First-principles data

compound & space group & system & functional & remark & top zone-centre optical mode [cm^-1] & observed \\
\hline
AuCeOS & Cmme & - & SevenNet-0 (machine-learned potential) & without LO-TO splitting & 393 & - \\
BaPb2Te4Tl2 & C2/m & - & PET-OMat-S (machine-learned potential) & without LO-TO splitting & 122 & - \\
Sc4CSeS & Imma & - & PET-MAD-S 1.6 (machine-learned potential) & without LO-TO splitting & 478 & - \\
CNSi2V4 & P-3m1 & - & PBEsol & without LO-TO splitting & 697 & - \\
BiNb2Ni & P2_1/m & - & HSE06 & without LO-TO splitting & 234 & - \\
Al3Ni & Pmmm & - & EAM (force field) & without LO-TO splitting & 371 & - \\
C5H8Cl8Ta2O5 & P2_1/c & - & PET-OMat-S+D3(BJ) (machine-learned potential) & without LO-TO splitting & 3143 & - \\
AuCuI6K2 & I4/mmm & - & PET-OMAD-S (machine-learned potential) & without LO-TO splitting & 258 & - \\
TiIr4Cu & F-43m & - & PBEsol & without LO-TO splitting & 314 & - \\
AsKNa2O4 & I-42m & - & MACE-MPA-0 (machine-learned potential) & without LO-TO splitting & 751 & - \\
Cu7Pt2 & Immm & - & PBEsol & without LO-TO splitting & 242 & - \\
MgAgCd2Te4 & Ama2 & - & PET-MAD-S 1.6 (machine-learned potential) & without LO-TO splitting & 245 & - \\
Hg2S7Zn5 & R3m & - & PBEsol & without LO-TO splitting & 336 & - \\
Mo2SSe3 & P3m1 & +3% biaxial strain in the (0001) plane & GFN1-xTB (tight binding) & doubtful: it relaxed to a cell whose proportions differ from the given one's by over 8%; without LO-TO splitting & 346 & - \\
C14H14N4O6 & P-1 & - & PET-OMat-S+D3(BJ) (machine-learned potential) & without LO-TO splitting & 3368 & - \\
HfRhIn5 & P4/mmm & - & PBEsol & without LO-TO splitting & 200 & - \\
AlO5Ti2 & Cmcm & - & MACE-MPA-0 (machine-learned potential) & without LO-TO splitting & 690 & - \\
F4GeNi & Pmn2_1 & - & CHGNet 0.3.0 (machine-learned potential) & without LO-TO splitting & 474 & - \\
Fe2InSi & P4/mmm & - & PBEsol & without LO-TO splitting & 342 & - \\
Ga2GeIr2 & P-3m1 & - & MACE-MPA-0 (machine-learned potential) & doubtful: it relaxed to a cell whose proportions differ from the given one's by over 8%; without LO-TO splitting & 207 & - \\
NiO6V2 & Cmmm & - & SevenNet-0 (machine-learned potential) & without LO-TO splitting & 743 & - \\
Pd5Sn2 & P4/mmm & - & r2SCAN & without LO-TO splitting & 213 & - \\
CsIO3 & R3m & -1.6% biaxial strain in the (0001) plane & PBEsol & without LO-TO splitting & 701 & - \\
Br3HSi & P6_3 & - & vdW-DF-cx & doubtful: it relaxed to a cell whose proportions differ from the given one's by over 8%; without LO-TO splitting & 2198 & - \\
Co2InLu & Pmma & - & PET-OMat-S (machine-learned potential) & without LO-TO splitting & 242 & - \\
CoSiTa & Cmcm & - & PET-OMat-S (machine-learned potential) & without LO-TO splitting & 462 & - \\
Pt2SSe5Ta & P3m1 & - & r2SCAN+rVV10 & without LO-TO splitting & 326 & - \\
Ga2InN6Sc3 & Amm2 & - & PET-OMat-S (machine-learned potential) & without LO-TO splitting & 686 & - \\
SnTe4V2 & C2/m & - & PET-OMat-S (machine-learned potential) & without LO-TO splitting & 281 & - \\
RbTlLi2Cd2Te4 & C222 & - & PBEsol & without LO-TO splitting & 303 & - \\
GeHfIrLi & F-43m & - & WC & without LO-TO splitting & 402 & - \\
CClN & Pmmn & - & PBEsol+D3(BJ) & without LO-TO splitting & 2214 & highest zone-centre phonon 2210 cm⁻¹ (polycrystal, 78 K, Raman) \\